First-principles data

Ag3O4 (silver(II,III) oxide) (P21/c, monoclinic) by r2SCAN => mean atomic volume 13 Å^3/atom; vs experiment: volume = 12.84 Å³/atom (diffraction)
Co7Pt3 (C2/m, monoclinic) by r2SCAN => density of states within about 0.2 eV of the Fermi energy 0.753 states/eV per atom, electron spin polarization in an energy window around EF -67.41 %, shear modulus (VRH average) 95.03 GPa, Hill-averaged Young's modulus 247.9 GPa, maximum local spin moment 2.131 Bohr magnetons, ν (Hill average) 0.304
Au7ZnIn2Sb2 (Fmmm, orthorhombic), Ni replacing Au (NiAu) (6-fold site), 1 out of 14 by r2SCAN => substitutional energy 0.3 eV
Hf2Sn2S5Te3 (Cm, monoclinic), neutral interstitial Sn (Sn_i), 36 atoms per supercell by TM => density of states within about 0.4 eV of the Fermi energy 0.215 states/eV per atom
TiNbWRu (Pmmm, orthorhombic) by r2SCAN+SOC => density of states within about 0.4 eV of the Fermi energy 0.578 states/eV per atom
Sc3TeSe (P21/m, monoclinic) by r2SCAN => density of states within about 0.2 eV of the Fermi energy 0.793 states/eV per atom
HfCrFeAl (F-43m, cubic), neutral B interstitial defect (B_i), 32-atom host supercell, chemical potentials taken from the elemental phases by r2SCAN (remark: doubtful) => E_form 2.8 eV
Heusler ScNi2Ga, Hf replacing Sc (HfSc), 1 out of 8 by WC => density of states within about 0.4 eV of the Fermi energy 0.651 states/eV per atom
VCo2Si3 (R3m, rhombohedral), Ni replacing Co (Ni_Co) (next to 7 Si and 1 V), 1 out of 8 by MS1 (remark: doubtful: it includes the strain energy of another functional's geometry) => substitutional energy -0.2 eV
Sc4InBiO (P21/m, monoclinic) by PBEsol (remark: doubtful: it relaxed to a cell whose proportions differ from the given one's by over 8%) => density of states within about 0.4 eV of the Fermi energy 0.788 states/eV per atom
Ti5VC3N3 (Pm, monoclinic), O replacing N (O_N) (next to 5 Ti and 1 V), 1 out of 6 by r2SCAN => substitutional energy -2.0 eV
MgCr5Se8 (I-4m2, tetragonal), vanadium replacing Cr (4-fold site), 1 out of 10 by LDA => net spin magnetic moment per cell 31 Bohr magnetons, maximum local spin moment 3.882 Bohr magnetons